Calculations on InAgMgSe3 in Cm, no. 8 with PBEsol yield an average volume per atom of 26.9 Å3/atom.
With PBEsol, we obtain for the (010) surface of ScO2 in C2/m (10.1 Å film) an electron affinity of 1.80 eV.
With r2SCAN-L, we obtain for ordered ZrSb0.5P0.5 in P6_3/mmc, no. 194 a DOS near E_F (about ±0.4 eV) of 0.322 states/eV per atom.
With LAK, we obtain for Cu2Co2YMg in Imm2, no. 44 (remark: doubtful: it includes the strain energy of another functional's geometry) a mixing energy relative to MgYCu4 and MgYCo4 in the F-43m structure of 69.86 meV per atom.
With HSE06+D3, we obtain for Bi2Se2Te in C2/m a computed bandgap of 1.34 eV. In the lab, Bi2Se2Te (alloy, R-3m) shows a band gap of 0.25 eV (ARPES at 10-80 K).
Calculations on OsK2Cs2O4 (010) in C2/m, no. 12 (6.4 Å thick) with HISS yield an electron affinity of 0.87 eV.
Calculations on a substitutional Ca impurity at the Na site (site 2 of 2) in Sn2Na3F6Cl in R-3c, no. 167 (substituted fraction x = 1/6) with HSE06 yield a computed highest occupied to lowest unoccupied eigenvalue gap of 0.000 eV.
With PBEsol, we obtain for AlPd2Pt (101) in I4/mcm, no. 140 (6.7 Å thick) a surface energy per unit area of 1.78 J m⁻².
Calculations on full-Heusler Ru2TiGe (110) (8.5 Å thick) with r2SCAN yield a DOS near E_F (about ±0.2 eV) of 0.472 states/eV per atom.
With r2SCAN+SOC, we obtain for a substitutional Pt impurity at the Pd site (next to 8 Au and 4 Pd) in BiAu4Pd3 in I4/mmm, no. 139 (substituted fraction x = 1/15) (remark: doubtful: it includes the strain energy of another functional's geometry) a ΔE_sub of 0.38 eV.
Calculations on Co5Ba5O14 in P-3m1, no. 164 with HSE06 yield a computed highest occupied to lowest unoccupied eigenvalue gap of 2.108 eV and a largest single-site spin moment (m_max) of 3.098 μB.
Calculations on Ni2PdP (001) in Cmcm, no. 63 (9.7 Å thick) with PBEsol+DMFT yield a largest paramagnetic-state d-shell local moment at long times of 0.131 μB, a largest equal-time local magnetic moment of any d shell of 0.992 μB and a mass enhancement factor of 1.391.
Calculations on Cs substituting for Ba in BaCdP2O7 in P-1 (1 in 4) with DD-RSH-CAM yield a computed widest gap in the density of states around E_F of 4.841 eV, a computed highest occupied to lowest unoccupied eigenvalue gap of 2.564 eV, a net μ_spin per cell of 1 μB and a largest single-site spin moment (m_max) of 0.618 μB.
With MACE-MPA-0 (machine-learned potential), we obtain for a neutral Sn vacancy (next to 4 Si) in Si2GeSn in P3m1 (36-atom cell, from the pure elements) an E_f of 1.90 eV.
With r2SCAN, we obtain for a substitutional Mn impurity at the Fe site (site 1 of 2) in Fe3LaSr2O9 in P-3m1, no. 164 (substituted fraction x = 1/9) a DOS near E_F (about ±0.4 eV) of 0.191 states/eV per atom, a near-E_F spin polarization of -6.05 %, a net μ_spin per cell of 36.08 μB and a largest single-site spin moment (m_max) of 3.464 μB.
With HSE06+D3(BJ), we obtain for VPtSSe3 in Cm a largest single-site spin moment (m_max) of 1.321 μB.